DFT results

When Na2SeO [P6_3mc] is calculated with LDA, the cell volume per atom is 17.4 A^3/atom.

When AlGa5N5P [Cm] (uniaxially strained by +1% along [010]) is calculated with PET-OMat-S (machine-learned potential), the cell volume per atom is 12.9 A^3/atom.

When delta-WN [P-6m2] ((0001) biaxial strain, ε = -1.5%) is calculated with PBEsol, the frequency of the lowest Γ-point optical mode (negative values denote imaginary frequencies) is 478.0 cm⁻¹.

When ordered Ga0.5Al0.5As0.5P0.5 [Pmm2] (at a pressure of 1.5 GPa) is calculated with PBEsol, the static dielectric constant ε_0 is 12.3.

When tetragonal TiBaO3 (uniaxially strained by +0.5% along [100]) is calculated with MACE-MPA-0 (machine-learned potential), the cell volume per atom is 13.4 A^3/atom. Measurements on unstrained TiBaO3 (P4mm) find a volume of 12.81 Å³/atom (298 K, diffraction).

We ran PBE on ordered CuAl0.5Ga0.5O2 [P-3m1] and found that its bulk modulus is 163 GPa.

We ran MACE-MPA-0 (machine-learned potential) on RbSn2N3O12 [R-3] and found that its ΔH_f is -0.64 eV per atom.

We ran rev-vdW-DF2 on ScAsSe2Te2 [P-6m2] and found that its average DOS within approximately ±0.2 eV of the Fermi level is 0.763 states/eV per atom.

When layered hexagonal AlN [P63/mmc] is calculated with PBEsol, the frequency of the lowest Γ-point optical mode (negative values denote imaginary frequencies) is 271.0 cm⁻¹, the mean electronic dielectric constant ε_∞ is 4.666, the orientationally averaged refractive index in the long-wavelength limit is 2.160 and the linear birefringence (e-ray index minus o-ray index) is 0.101. When AlN (P63mc) is measured, the electronic permittivity is 4.6. When AlN (phase not stated) is measured, the refractive index is 2.2 (single crystal, approximate, nearly constant over 400-600 nm).

When TaTiGaO6 [P4_2nm] is calculated with MACE-MPA-0+D3(BJ) (machine-learned potential), the cell volume per atom is 10.8 A^3/atom.

We ran PBE+SOC on ordered Rb0.5Na0.5H [P4/mmm] and found that its average electron effective mass is 0.46 m0.

When Sc2CoLi [Fm-3m] (cell parameters taken from LiRhSc2) is calculated with PBEsol, the average DOS within approximately ±0.2 eV of the Fermi level is 0.691 states/eV per atom, the avg. Fermi velocity v_F is 3.589 10⁵ m/s and the maximum local spin moment is 0.000 Bohr magnetons.